Calculated properties

VAu4 (I4/m); PBEsol+SOC (remark: not the ground state); density of states within about 0.2 eV of the Fermi level 0.933 states/eV per atom; largest spin moment on one atom 1.759 μB; largest orbital moment on one atom, in size 0.120 μB [experiment: ordered moment = 1 μB (for V, pulsed-field magnetization)]
CoZr₂ (I4/mmm, #139); DFT (PBEsol); density of states within about 0.2 eV of the Fermi level 1.082 states/eV per atom; mean Fermi velocity 2.901 10⁵ m/s; spin polarisation near the Fermi level -12.65 %; shear modulus (Hill average) 43.73 GPa; Young's modulus (Hill average) 117.9 GPa; elastic constant C11 211.3 GPa
PdYAs (P6̄m2, #187); optB88-vdW; density of states within about 0.2 eV of the Fermi level 0.391 states/eV per atom; mean Fermi velocity 4.660 10⁵ m/s
Ta₂ZrGe₂Si₄ (C222, #21); r2SCAN+SOC; density of states within about 0.2 eV of the Fermi level 0.198 states/eV per atom